trigonal AlAsSiS (space group P3m1, trigonal) by HSE06+D3 -> cell volume per atom 23 Å^3/atom
Au2CoSn (space group Fm-3m) by optB88-vdW+SOC (remark: not the ground state) -> DOS within ~0.2 eV of E$_F$ 1.000 states/eV per atom, maximum local spin moment 1.379 μB, maximum absolute m$_{orb}$ over all atomic sites 0.164 μB
trigonal Sn$_3$Ni$_2$ (space group P$\bar{3}$m1, trigonal) by r2SCAN meta-GGA -> cell volume per atom 19 Å^3/atom
monoclinic C$_8$H$_{20}$AsLiO$_4$ (space group C2/c, monoclinic) by LC-ωPBE -> computed E$_{gap}$ 6.7 eV
3R-InSe, +2.4% equibiaxial strain in (10$\bar{1}$0), other strain components zero by r²SCAN+D3(BJ) -> computed smallest direct gap 0.772 eV; vs measured: unstrained InSe (rhombohedral, R3m): smallest direct gap 1.35 eV
trigonal VZr$_2$Hf$_3$N$_6$ (space group P3m1, trigonal) by HSE06 hybrid DFT -> formation enthalpy -1.6 eV atom⁻¹
trigonal SnPtHf$_6$ (space group P$\bar{3}$, trigonal), (0001)-plane biaxial strain: +1.5% by r2SCAN meta-GGA -> cell volume per atom 21 Å^3/atom
rhombohedral AlB$_4$P$_3$As$_2$ (space group R3m, rhombohedral) by r2SCAN meta-GGA -> cell volume per atom 14 Å^3/atom
monoclinic Al$_5$Cu$_4$Rh (space group C2/m, monoclinic) by MACE-MPA-0 (machine-learned potential) -> lowest zone-center optical phonon frequency (negative if imaginary) 90.10 1/cm
monoclinic SnVS$_2$Se$_2$ (space group Pm, monoclinic) by r²SCAN+rVV10 -> DOS within ~0.2 eV of E$_F$ 0.437 states/eV per atom, near-E$_F$ spin polarization 66.10 %, maximum local spin moment 1.211 μB
Ca2VInAl2S8 (space group P-42m) by DFT-LDA -> maximum local spin moment 1.752 μB
triclinic C$_{11}$H$_8$BrN$_3$O (space group P$\bar{1}$, triclinic), at 4 gigapascals by HSE06+D3 -> computed smallest direct gap 3.070 eV
monoclinic Cr$_2$Sc$_2$CSi$_2$ (space group C2/m, monoclinic), at 16 gigapascals by GGA-PBEsol -> cell volume per atom 13 Å^3/atom
orthorhombic NiCoFeV (space group Pmmm, orthorhombic) by GGA-PBEsol (remark: doubtful) -> DOS within ~0.2 eV of E$_F$ 0.569 states/eV per atom, average Fermi velocity 3.020 10⁵ m/s, near-E$_F$ spin polarization -52.43 %, maximum local spin moment 1.729 μB, magnetocrystalline anisotropy energy (positive for an easy axis) -0.011 meV/atom, K$_u$ -0.159 MJ/m³
CaSbO3 (space group C2/m) by r2SCAN meta-GGA -> lowest zone-center optical phonon frequency (negative if imaginary) 29.75 1/cm
trigonal ordered Sc$_{0.125}$Al$_{0.75}$Ga$_{0.125}$N (space group P3m1, trigonal), uniaxial strain ∥ [0001]: +2.4% by r2SCAN meta-GGA -> unit-cell edge length a 3.142 Å, c lattice constant 20.88 Å, crystal density 3.615 g cm⁻³, mean nearest-neighbour (NN) spacing 1.920 Å, distance from scandium to the closest atom in its first coordination shell 2.012 Å, d$_{max}$ from Sc to its first coordination shell 2.190 Å
BaAg2MnS4 (space group I222) by PBEsol+DMFT -> largest long-lived d-shell local moment in the paramagnetic state 3.543 μB, maximum equal-time d-shell moment 3.749 μB
rhombohedral PdPt$_2$RhSc$_4$ (space group R$\bar{3}$m, rhombohedral) by MACE-MPA-0 (machine-learned potential) -> VRH shear modulus G 39.76 GPa, E$_{Hill}$ 107.9 GPa, elastic tensor component C$_{11}$ 185.9 GPa, elastic tensor component C$_{12}$ 100.9 GPa, elastic tensor component C$_{13}$ 91.20 GPa, elastic tensor component C$_{33}$ 197.9 GPa
trigonal CuLiNaF$_6$ (space group P$\bar{3}$1c, trigonal) by N12 -> net magnetic moment μ 0.1 μB/atom
orthorhombic In$_2$Au$_5$Pd (space group Pmm2, orthorhombic) by MACE-MPA-0 (machine-learned potential) -> cell volume per atom 19 Å^3/atom
rhombohedral HgMn$_2$C (space group R$\bar{3}$m, rhombohedral) by DFT-LDA -> net magnetic moment μ 1.1 μB/atom
Hf5CoZn4 (space group P4/mmm) by PET-OMat-S (machine-learned potential) -> formation enthalpy -0.2 eV atom⁻¹
triclinic C$_{18}$H$_{10}$F$_6$ (space group P$\bar{1}$, triclinic), at 6 gigapascals by r²SCAN+D3(BJ) -> cell volume per atom 8 Å^3/atom; vs measured: C18H10F6 (P-1) at ambient pressure: volume 10.45 Å³/atom (183 K, diffraction)
monoclinic VCsCl$_6$ (space group C2/m, monoclinic) by GGA-PBEsol (remark: doubtful) -> conduction-band effective mass 2.00 m_e